Task: estimate the GGA-PBEsol result for LaNbO4 (P2/c).
Answer: volume 13.5 Å3/atom
Experiment gives LaNbO4 (C2/c) a volume of 13.85 Å³/atom (diffraction).

Q: What does MACE-MPA-0 (machine-learned potential) give for ReIr4 intermetallic (I4/m, no. 87)?
A: The volume is 14.5 Å3/atom.

Q: What does GGA-PBEsol give for ordered Ga0.6Al0.4As0.4P0.6 (F222, no. 22)?
A: The volume is 21.2 Å3/atom.

Task: estimate the rVV10 result for ordered ZrIBr0.75Cl0.25 (P1, no. 1).
Answer: volume 29.9 Å3/atom

Task: estimate the SevenNet-l3i5 (machine-learned potential) result for Pt3SO3 (R-3c, no. 167).
Answer: volume 14.3 Å3/atom

Task: estimate the PET-OMat-S (machine-learned potential) result for potassium indium bromide (K3In2Br5) (I4/mmm, no. 139).
Answer: volume 37.6 Å3/atom

Task: estimate the GGA-PBEsol result for ordered Sr1.5Ca0.5NH (R-3m, no. 166).
Answer: volume 18.2 Å3/atom

Task: estimate the r²SCAN result for Ca2Bi2SbPO8 (Cm).
Answer: volume 17.2 Å3/atom